1. V3W5 (space group Im-3m), -1.5% biaxial strain in the (110) plane: PET-OMat-S (machine-learned potential) average volume per atom 14.9 Å3/atom
2. Zn2OS (space group I-42d), -1.2% biaxial strain in the (100) plane: DFT (PBEsol) average volume per atom 14.9 Å3/atom
3. GaTe₃Y (space group No. 36): r²SCAN+D3(BJ)-ATM average volume per atom 34.2 Å3/atom
4. Al₂BaSn₂ (space group No. 139): rev-vdW-DF2 average volume per atom 28.9 Å3/atom
5. Ag₂YZn₂ (space group No. 139), +1.2% biaxial strain in the (110) plane: WC average volume per atom 19.0 Å3/atom
6. Al₄As₂InP₃ (space group No. 160), at 3 GPa: DFT-LDA average volume per atom 21.1 Å3/atom
7. Co₃Mo₄RuW₂ (space group No. 38): r²SCAN+rVV10 average volume per atom 14.0 Å3/atom
8. Ga₇PSb₆ (space group No. 119): BEEF-vdW average volume per atom 29.1 Å3/atom
9. CaHf₂O₆Zn (space group No. 44): DFT (PBEsol) average volume per atom 12.1 Å3/atom
10. RhSbV (space group No. 216), at 7.5 GPa: TM average volume per atom 17.4 Å3/atom
11. LiPbRuTa (space group No. 216): r2SCAN meta-GGA average volume per atom 16.2 Å3/atom
12. ordered Mg₀.₅Zn₀.₅O (space group No. 160), at 10 GPa: LAK average volume per atom 11.3 Å3/atom
13. Cu₂HfP₂ (space group No. 164): WC average volume per atom 15.0 Å3/atom
14. AlIn₂N₅Sc₂ (space group No. 160), at 8 GPa: PET-OMAD-S (machine-learned potential) average volume per atom 10.7 Å3/atom
15. ordered Ge₀.₂₅Si₀.₇₅C (space group No. 115), +3% uniaxial strain along [001]: r2SCAN meta-GGA average volume per atom 10.9 Å3/atom
16. B₂La₂NiPdRh₄ (space group No. 139): r2SCAN meta-GGA average volume per atom 15.3 Å3/atom
17. Cd₃SeSnTe₃ (space group No. 123): HSEsol average volume per atom 26.8 Å3/atom
18. InIrRhTi (space group No. 119), +1% biaxial strain in the (001) plane: DFT (PBEsol) average volume per atom 15.5 Å3/atom
19. Ag₂CuIn (space group No. 216): PET-MAD-S 1.6 (machine-learned potential) average volume per atom 16.9 Å3/atom
20. Hg₂SSe₂Zn (space group No. 8): PET-OMat-S+D3(BJ) (machine-learned potential) average volume per atom 25.8 Å3/atom
21. CFe₂ (space group No. 140): SOGGA average volume per atom 8.3 Å3/atom
22. LaMoN₃ (space group No. 26), -0.8% uniaxial strain along [010]: DFT (PBEsol) average volume per atom 12.7 Å3/atom
23. O₄TaY (space group No. 119): r2SCAN meta-GGA average volume per atom 14.7 Å3/atom; vs experiment: O4TaY (P2/c): volume = 12.21 Å³/atom (diffraction)
24. ordered In₀.₆Al₀.₄As (space group No. 160), +4.5% uniaxial strain along [0001]: HSE06 hybrid DFT average volume per atom 26.9 Å3/atom
25. Ba₆HfO₈ (space group No. 225), at 4 GPa: PET-MAD-S 1.6 (machine-learned potential) average volume per atom 19.8 Å3/atom
26. AlHgPSe (space group No. 160): DFT (PBEsol) average volume per atom 23.9 Å3/atom
27. Ag₂AsBiSc₄Se₄ (space group No. 21): DFT-LDA average volume per atom 27.2 Å3/atom
28. GeSSe (space group No. 9): DFT (PBEsol) average volume per atom 25.3 Å3/atom
29. CdHgS₄Zn₂ (space group No. 111): DFT (PBEsol) average volume per atom 21.9 Å3/atom
30. L12 FePd₃, at 5 GPa: DFT (PBEsol) average volume per atom 13.7 Å3/atom
31. beta-GaSe: r²SCAN+D3(BJ) average volume per atom 24.5 Å3/atom; vs experiment: volume = 24.13 Å³/atom (diffraction)
32. NbRb₃SeTe₃ (space group No. 160): DFT-LDA average volume per atom 37.2 Å3/atom